DFT results

formula; symmetry; case; functional; remark; result; experimental value
VRh3; Pm-3m; Sn substituting for V, 1 in 8; DFT-r2SCAN; -; density of states within about 0.4 eV of the Fermi level 0.683 states/eV per atom; -
EuZnAl3; F222; -; PET-OMat-S (machine-learned potential); -; bulk modulus 59 GPa; -
B-Ta2O5; C2/c; (001) surface, 13.4 Å film; DFT (LDA); -; electron affinity 6.1 eV; Ta2O5 (phase not stated): electron affinity = 3.3 eV
Ca5InGa2; Fmmm; neutral point defect In_i, 32-atom cell, chemical potentials of the pure elements; r2SCAN+SOC; -; formation energy 0.4 eV; -
Zr7ScPb8; Cm; -; DFT-r2SCAN; -; "density 9.857 g/cm³; mean distance to the nearest neighbour 2.960 Å; lattice constant a 11.63 Å; lattice constant b 8.822 Å; lattice constant c 7.689 Å; β of the conventional cell 90.24 °"; -
NiSi; Pmmn; -; SevenNet-0 (machine-learned potential); doubtful: it relaxed to a cell whose proportions differ from the given one's by over 8%; bulk modulus 170 GPa; bulk modulus = 162 GPa (powder, 300 K, diamond anvil cell XRD to 44 GPa)
CoAl; P3m1; (11-20) surface, 8.0 Å film; DFT-r2SCAN; -; work function 4.2 eV; -
Ir2AuZn3; C2/m; point defect In_Zn (8-fold site), 1/12 substitution; PET-OMat-S (machine-learned potential); -; substitution energy 0.6 eV; -
NaHS(11-20) slab; R3m; film thickness 15.5 Å; DFT-PBEsol; -; calculated band gap 3.1 eV; -
gamma-LiFeO2(001) slab; I4_1/amd; film thickness 8.1 Å; DFT-r2SCAN; -; "density of states within about 0.2 eV of the Fermi level 0.187 states/eV per atom; spin polarisation near the Fermi level -66.29 %; largest spin moment on one atom 4.127 μB"; -
CoFe(010) slab; Cmme; film thickness 4.0 Å; DFT (LDA); -; work function 5.0 eV; -
MgIn7; Fm-3m; neutral point defect Mg_In (next to 12 In), 32-atom supercell; DFT (LDA); doubtful; density of states within about 0.4 eV of the Fermi level 0.501 states/eV per atom; -
ScHfN2; R-3m; neutral point defect Va_Sc, 28-atom cell, chemical potentials of the pure elements; OFR2; doubtful: it includes the strain energy of another functional's geometry; formation energy 3.7 eV; -
Ni6In2SnSb; P2; -; DFT-r2SCAN; -; density of states within about 0.4 eV of the Fermi level 0.585 states/eV per atom; -
La3Ir8In; Cm; -; BEEF-vdW; -; density of states within about 0.4 eV of the Fermi level 0.906 states/eV per atom; -
double hexagonal close-packed FeH(11-20) slab; -; film thickness 3.9 Å; PBEsol+DMFT; -; calculated band gap 0.0 eV; -